When Li2O (Fm-3m) is measured, the Young's modulus is 140 GPa (ceramic), the C11 is 202 GPa (300 K, inelastic neutron scattering) and the C12 is 21.5 GPa (300 K, inelastic neutron scattering). According to rev-vdW-DF2, alpha-lithia has a G_iso of 71.3 GPa, an effective isotropic Young modulus Y of 166 GPa, a Poisson coefficient ν in the isotropic approximation of 0.161, an elastic stiffness c11 of 206 GPa, an elastic stiffness c12 of 19.1 GPa and an elastic stiffness c13 of 19.1 GPa.
At the optB86b-vdW level, Cu2Y (Imma, no. 74) shows a G_iso of 23.1 GPa, an effective isotropic Young modulus Y of 63.9 GPa, a Poisson coefficient ν in the isotropic approximation of 0.382, an elastic stiffness c11 of 137 GPa, an elastic stiffness c12 of 63.4 GPa and an elastic stiffness c13 of 94.3 GPa.
As measured, Zn4Si2O7(OH)2·H2O (Imm2) has a shear modulus of 27 GPa (hemimorphite, single crystal, 298 K, Voigt-Reuss-Hill average from single-crystal moduli, Brillouin spectroscopy) and a Poisson's ratio of 0.345 (single crystal, Brillouin scattering). According to RPBE, Zn4Si2O7(OH)2·H2O (Imm2) has a G_iso of 25.3 GPa, an effective isotropic Young modulus Y of 68.0 GPa, a Poisson coefficient ν in the isotropic approximation of 0.342, an elastic stiffness c11 of 99.8 GPa, an elastic stiffness c12 of 69.4 GPa and an elastic stiffness c13 of 44.3 GPa.
As measured, LiI (Fm-3m) has a shear modulus of 10.89 GPa (rock salt, single crystal, 295 K, Hill average of single-crystal constants, ultrasonic pulse), a Young's modulus of 27.45 GPa (NaCl structure, polycrystal, 298 K, Voigt-Reuss-Hill average of single-crystal constants, from single-crystal elastic constants), a Poisson's ratio of 0.262 (NaCl structure, polycrystal, 298 K, Voigt-Reuss-Hill average of single-crystal constants, from single-crystal elastic constants), a C11 of 28.5 GPa (NaCl type, 298 K, adiabatic) and a C12 of 14 GPa (300 K). At the HSEsol level, LiI (Fm-3m) shows a G_iso of 14.7 GPa, an effective isotropic Young modulus Y of 36.0 GPa, a Poisson coefficient ν in the isotropic approximation of 0.227, an elastic stiffness c11 of 39.8 GPa, an elastic stiffness c12 of 13.0 GPa and an elastic stiffness c13 of 13.0 GPa.
According to PBE+D3, pyrite-type NiS2 (Pa-3) (remark: D3 may have made this false) has a G_iso of 55.7 GPa, an effective isotropic Young modulus Y of 143 GPa, a Poisson coefficient ν in the isotropic approximation of 0.281, an elastic stiffness c11 of 176 GPa, an elastic stiffness c12 of 75.1 GPa and an elastic stiffness c13 of 75.1 GPa.
Experimentally, CoHfSb (F-43m) has a Young's modulus of 192 GPa (sound velocities). At the HSE06 hybrid DFT level, half-Heusler CoHfSb shows a G_iso of 94.8 GPa, an effective isotropic Young modulus Y of 237 GPa, a Poisson coefficient ν in the isotropic approximation of 0.250, an elastic stiffness c11 of 310 GPa, an elastic stiffness c12 of 81.4 GPa and an elastic stiffness c13 of 81.4 GPa.
At the rev-vdW-DF2 level, Zn2Ca (Imma, no. 74) shows a G_iso of 24.1 GPa, an effective isotropic Young modulus Y of 61.7 GPa, a Poisson coefficient ν in the isotropic approximation of 0.280, an elastic stiffness c11 of 105 GPa, an elastic stiffness c12 of 15.8 GPa and an elastic stiffness c13 of 35.8 GPa.
According to HSE06 hybrid DFT, CuH (copper(I) hydride) (P6_3mc, no. 186) has a G_iso of 38.4 GPa, an effective isotropic Young modulus Y of 102 GPa, a Poisson coefficient ν in the isotropic approximation of 0.335, an elastic stiffness c11 of 153 GPa, an elastic stiffness c12 of 79.5 GPa and an elastic stiffness c13 of 77.2 GPa.